DFT results

With PET-OMAD-S (machine-learned potential), we obtain for indium(I) sulfide (P-3m1) an average volume per atom of 24.5 A^3/atom.
Calculations on zinc bismuth zirconium oxide (ZnBi2ZrO6) (R3) with GGA-PBEsol yield an average volume per atom of 13.5 A^3/atom.
Calculations on Al7P2N3Sb2 (R3m) with HSE yield an average volume per atom of 16.8 A^3/atom.
With GGA-PBEsol, we obtain for silver vanadium fluoride (AgVF6) (C2/m) (-1% uniaxial strain along [010]) an average volume per atom of 15.9 A^3/atom.
With rVV10, we obtain for Pt3Te5Se (R3) an average volume per atom of 25.8 A^3/atom.
Calculations on tungsten mononitride (Cm) with GGA-PBEsol yield an average volume per atom of 10.8 A^3/atom. Experimentally, WN (P-6m2) has a volume of 10.23 Å³/atom (diffraction).
With mBEEF, we obtain for intermetallic Ta2BeNb3 (R-3m) an average volume per atom of 16.4 A^3/atom.
With r²SCAN, we obtain for ordered NiSn0.5Ge1.5 (Pn-3m) an average volume per atom of 16.6 A^3/atom.